DFT results

Within PBEsol, TaRuRhCo in Pmmm, No. 47 (+3% uniaxial deformation along [010], cell otherwise fixed) (remark: without LO-TO splitting) is found to have a highest-frequency Γ mode without LO–TO splitting of 214 cm^-1.
Within PBE, B1 indium mononitride (remark: without LO-TO splitting) is found to have a highest-frequency Γ mode without LO–TO splitting of 242 cm^-1. In the lab, InN (F-43m) shows a highest zone-centre phonon of 457 cm⁻¹ (film, Raman scattering).
SnZnSSe in P-6m2 was studied in rev-vdW-DF2 (remark: without LO-TO splitting), where its highest-frequency Γ mode without LO–TO splitting equals 358 cm^-1.
FeB-type titanium monosilicide in Pnma, No. 62 (+1% uniaxial deformation along [010], cell otherwise fixed) was studied in PET-OMat-S (machine-learned potential) (remark: without LO-TO splitting), where its highest-frequency Γ mode without LO–TO splitting equals 430 cm^-1.
LiAgS in F-43m was studied in PBEsol (remark: without LO-TO splitting), where its highest-frequency Γ mode without LO–TO splitting equals 277 cm^-1.
Within PBEsol, GaScO3 in R32, No. 155 (constrained to the GaAlO3 lattice) (remark: without LO-TO splitting) is found to have a highest-frequency Γ mode without LO–TO splitting of 805 cm^-1.
Within r2SCAN, La2Ag4MgCd in P4/mmm (remark: without LO-TO splitting) is found to have a highest-frequency Γ mode without LO–TO splitting of 178 cm^-1.
InAuAl2P4 in Pmm2, No. 25 was studied in PBEsol (remark: without LO-TO splitting), where its highest-frequency Γ mode without LO–TO splitting equals 424 cm^-1.
α-cobaltous sulfate (at 1.5 gigapascals) was studied in PBE (remark: without LO-TO splitting), where its highest-frequency Γ mode without LO–TO splitting equals 1145 cm^-1.
MgCdZn3O5 in R3m was studied in MACE-MPA-0+D3(BJ) (machine-learned potential) (remark: without LO-TO splitting), where its highest-frequency Γ mode without LO–TO splitting equals 566 cm^-1.
Within MACE-MPA-0 (machine-learned potential), PbHg6Te7 in R3m, No. 160 (remark: without LO-TO splitting) is found to have a highest-frequency Γ mode without LO–TO splitting of 126 cm^-1.
ordered Ge0.375Si0.625 in Pmm2, No. 25 (ε_biax = +4.5% in the (001) plane) was studied in SevenNet-0 (machine-learned potential) (remark: without LO-TO splitting), where its highest-frequency Γ mode without LO–TO splitting equals 370 cm^-1.
corundum-type diindium trisulfide was studied in revPBE+D3(BJ) (remark: without LO-TO splitting), where its highest-frequency Γ mode without LO–TO splitting equals 353 cm^-1. Experiment gives In2S3 (tetragonal defect spinel, I41/amd) a highest zone-centre phonon of 367 cm⁻¹ (Raman scattering).
Within MACE-MPA-0 (machine-learned potential), Sr2CoMnO5 in P4/mmm, No. 123 (remark: without LO-TO splitting) is found to have a highest-frequency Γ mode without LO–TO splitting of 574 cm^-1.
Within PET-OMat-S (machine-learned potential), ordered PbMgS1.75Se0.25 in Cm, No. 8 (remark: without LO-TO splitting) is found to have a highest-frequency Γ mode without LO–TO splitting of 333 cm^-1.
Within RPBE, zinc-blende gallium monoarsenide (+3% uniaxial deformation along [110], cell otherwise fixed) (remark: without LO-TO splitting) is found to have a highest-frequency Γ mode without LO–TO splitting of 244 cm^-1. Experiment gives unstrained GaAs (F-43m) a highest zone-centre phonon of 267.5 cm⁻¹ (zone-centre TO phonon).